Computed values

formula; symmetry; case; functional; volume [Å^3/atom]; measured
rhombohedral TiSiC2; R3m; -; DFT (PBE); 12; -
cobalt pentlandite (Co9S8); -; (001) plane strained biaxially by -1%; DFT (r2SCAN); 13; unstrained Co9S8 (Fm-3m): volume 14.39 Å³/atom (diffraction)
tetragonal CsAgO; I4/mmm; I-4m2 starting geometry; SevenNet-l3i5 (machine-learned potential); 29; volume 26.96 Å³/atom (diffraction)
Mo2Se3Te; P3m1; -; PBE+D3(BJ); 21; -